First-principles data

Calculations on orthorhombic tridymite (silica) (space group C222₁, #20) with r²SCAN yield a calculated smallest direct gap of 6.108 eV. When SiO2 (P42/mnm) is measured, the optical gap is 8.75 eV (single crystal, 290 K, optical absorption threshold).
With r2SCAN+D3(BJ), we obtain for a two-dimensional crystal of SnZnSe₂ (space group R3m, #160) (3 layers thick) (remark: doubtful: the gap is so narrow that the bands may be crossed or inverted) a calculated smallest direct gap of 0.356 eV.
With PBE, we obtain for ordered LiTa₀.₅Nb₀.₅O₃(11-20) (space group R-3, #148) (t_film = 5.2 Å) a calculated smallest direct gap of 3.627 eV.
Calculations on a two-dimensional crystal of ordered Sn₀.₅Ge₀.₅Sb₂Te₄ (space group C2/m, #12) (2 layers thick) with LDA yield a calculated smallest direct gap of 0.354 eV.